First-principles data

We ran r2SCAN meta-GGA on Hf₂TiGeO₈ (space group No. 8) (+1% biaxial strain in the (001) plane, other dimensions held) and found that its theoretical band gap is 3.36 eV.
We ran GW (G0W0@PBEsol) on MgCdZnO₃ (space group No. 156) and found that its theoretical band gap is 2.40 eV.
We ran DFT-LDA on PtPdTe4 (space group P21/c) (-1.2% uniaxial strain along [001]) and found that its theoretical band gap is 0.00 eV.
When CaCdSi₂O₆ (space group No. 15) is calculated with PBE0@PBE, the theoretical band gap is 6.24 eV.
When Bi₂Te₃ (space group No. 166) (-0.5% biaxial strain in the (0001) plane) is calculated with PBE+D3(BJ), the theoretical band gap is 0.27 eV. As measured, unstrained Bi2Te3 (rhombohedral tetradymite, R-3m) has a band gap of 0.15 eV (spectroscopy).
We ran PBE0 on NaLiSO (space group No. 156) (at 20 GPa) and found that its theoretical band gap is 0.76 eV.
When Sr₂BiTaO₆ (space group No. 148) is calculated with PBE0, the theoretical band gap is 4.19 eV.
When GeSi₇C₈ (space group No. 156) (-0.75% uniaxial strain along [0001]) is calculated with HSE06@PBE, the theoretical band gap is 2.94 eV.
When NaLaZr2O6 (space group P4/mmm) is calculated with DFT (PBEsol), the theoretical band gap is 3.10 eV.
We ran r2SCAN meta-GGA on Sn₄Se₅S₃ (space group No. 8) (+2% biaxial strain in the (010) plane, other dimensions held) and found that its theoretical band gap is 0.66 eV.
We ran DFT-LDA on NaInW2O8 (space group P2) and found that its theoretical band gap is 3.03 eV.
When VNbSe₄ (space group No. 187) (-0.8% biaxial strain in the (0001) plane) is calculated with PBE+D3(BJ), the theoretical band gap is 0.00 eV.
We ran DFT (PBE) on Al₃Ta₃N₈ (space group No. 6) and found that its theoretical band gap is 1.49 eV.
When MgGeO2 (space group P4/nmm) (on the lattice of MgSnO2) is calculated with HSE06@PBE, the theoretical band gap is 2.21 eV.
We ran rSCAN on InAlPSb (space group No. 25) and found that its theoretical band gap is 0.63 eV.
When Y₃In₂N₅ (space group No. 166) (on the lattice of Sc3In2N5) is calculated with DFT (PBE), the theoretical band gap is 0.58 eV.